Computed values

crystal	symmetry	case	method	remark	result	experiment
AlB$_2$P$_2$As	I-4m2	-	HSE	-	calculated band gap 1.35 eV	-
WCuAl	Imma	-	r²SCAN	-	E$_f$ -0.12 eV atom⁻¹	-
HfPtPd$_2$	P4/mmm	-	r²SCAN+rVV10	-	calculated band gap 0.00 eV	-
CuHg$_2$GaTe$_2$SeS	P1	-	LDA	-	volume 26.1 Å3/atom	-
silver trifluoride	P6$_3$22	-	WC	-	volume 13.7 Å3/atom	-
Hf3TiIn	Imm2	-	r²SCAN	-	E$_f$ -0.10 eV atom⁻¹	-
rhombohedral Sb	R-3m	+1.5% biaxial strain in the (10-10) plane	HSE12s	-	volume 31.7 Å3/atom	unstrained Sb (R-3m): volume = 29.96 Å³/atom (4 K, diffraction)
HfRhNiCu	Pmmm	-0.8% biaxial strain in the (001) plane	WC	-	DOS near E$_F$ (about ±0.2 eV) 0.299 states/eV per atom; mean magnitude of the group velocity on the Fermi surface 2.842 10⁵ m/s; ΔE vs. the undeformed cell 1.752 meV atom⁻¹; avg. in-plane stress (+ = tension) -2.716 GPa	-
LiCd$_2$GaTe$_4$	I-42m	at 3 GPa	r²SCAN	-	calculated band gap 1.99 eV	-
NbWCuAl3	R3m	-	GGA-PBEsol	-	bulk modulus B$_0$ 180 GPa	-
BaO2	Immm	-	HSE	-	calculated band gap 3.98 eV	-
SrLaO$_4$	Cm	+2.25% biaxial strain in the (100) plane	TPSS	doubtful: the average over energy may be far from the value at the Fermi level itself, and can even change the other way	DOS near E$_F$ (about ±0.2 eV) 1.143 states/eV per atom	-
Pb$_3$CdTe$_2$S$_2$	Pmmm	-	HSE	doubtful	m$_h$* (harmonic average over directions) 0.086 m_e	-
beta-zirconium monosilicide	-	-	LDA	doubtful	mean magnitude of the group velocity on the Fermi surface 4.716 10⁵ m/s	-
Bi$_4$Te$_4$SeS	P2/m	-	GFN1-xTB (tight binding)	doubtful: it relaxed to a cell whose proportions differ from the given one's by over 8%	G$_H$ 15.46 GPa; Hill-averaged Young's modulus 42.69 GPa; highest Gamma-point phonon wavenumber of the calculated cell 263.0 cm^-1; Hill-averaged Poisson ratio 0.381	-
Pb3Sn2HgTe6	C2/m	-	LDA (VWN)	-	DOS near E$_F$ (about ±0.4 eV) 0.306 states/eV per atom	-
double perovskite strontium aluminum tantalate	Fm-3m	+1.2% uniaxial strain along [001]	ωB97X	-	calculated lowest direct bandgap 10.36 eV; ΔE vs. the undeformed cell 1.083 meV atom⁻¹; σ (uniaxial, tension positive) 2.579 GPa	-
AlInO$_2$	I4mm	+2% uniaxial strain along [110]	GGA-PBEsol	without LO-TO splitting	highest phonon wavenumber at q = 0 (without LO–TO splitting) 605 cm^-1	-
P$_2$O$_2$Se	I4/mmm	-	BEEF-vdW	without LO-TO splitting	highest phonon wavenumber at q = 0 (without LO–TO splitting) 448 cm^-1	-
BeCd$_2$Se$_3$	Cc	-	LDA	-	E$_f$ -0.61 eV atom⁻¹	-
K$_3$RbF$_4$	Cmmm	-	GGA-PBEsol	-	lowest zone-center optical phonon frequency (negative if imaginary) 75.08 cm^-1; average high-frequency dielectric constant 2.058; n$_{avg}$ (long-wavelength limit, mean over directions) 1.434	-
ZrAuAl$_5$	P4/mmm	-	MS2	-	volume 17.7 Å3/atom	-
Ba$_2$SbBr	R-3m	-	r²SCAN+SOC	-	volume 42.8 Å3/atom	-
Rb$_2$YSbTe$_4$	P2/m	-	evGW0@r²SCAN	-	calculated band gap 1.99 eV	-
beta-beryllium oxide	-	+4.5% uniaxial strain along [100]	LDA	without LO-TO splitting	highest phonon wavenumber at q = 0 (without LO–TO splitting) 978 cm^-1	unstrained BeO (bromellite, P63mc): highest zone-centre phonon = 1097 cm⁻¹ (Raman)
InGaAlN3	P3m1	-	GGA-PBEsol	doubtful	average high-frequency dielectric constant 6.798; lattice thermal conductivity at 300 K, averaged over x, y and z 63.42 W/mK; κ$_{lat}$ ⊥ c at 300 K 75.19 W/mK; lattice thermal conductivity in the c direction at 300 K 39.87 W/mK; Tr(κ$_L$)/3 at 300 K with zero isotopic mass variance 65.06 W/mK; n$_{avg}$ (long-wavelength limit, mean over directions) 2.607	-
BaPtTe	P-6m2	-	N12	-	E$_f$ -1.03 eV atom⁻¹	-
Ca$_2$SCl$_2$	P-3m1	-	optB88-vdW	without LO-TO splitting	highest phonon wavenumber at q = 0 (without LO–TO splitting) 295 cm^-1	-
HfTiNi3W	R3m	-	PET-OMat-S (machine-learned potential)	-	G$_H$ 60.17 GPa; Hill-averaged Young's modulus 161.2 GPa; highest Gamma-point phonon wavenumber of the calculated cell 325.7 cm^-1; energy of mixing ΔE$_{mix}$ (reference states: HfTiNi$_4$ and HfTiW$_4$, both in space group F-43m) 114.4 meV atom⁻¹; Hill-averaged Poisson ratio 0.340; longitudinal wave speed c$_L$ in a polycrystal 4.697 km/s	-
ScAlCO	P6$_3$mc	-	LDA	-	calculated lowest direct bandgap 2.162 eV	-
yttrium orthoaluminate	R-3c	-	rMS-RPBEl	-	calculated band gap 5.42 eV	-
H4SnNCl3	R3	at 1.5 GPa	r²SCAN+D3(BJ)	without LO-TO splitting	highest phonon wavenumber at q = 0 (without LO–TO splitting) 3424 cm^-1	-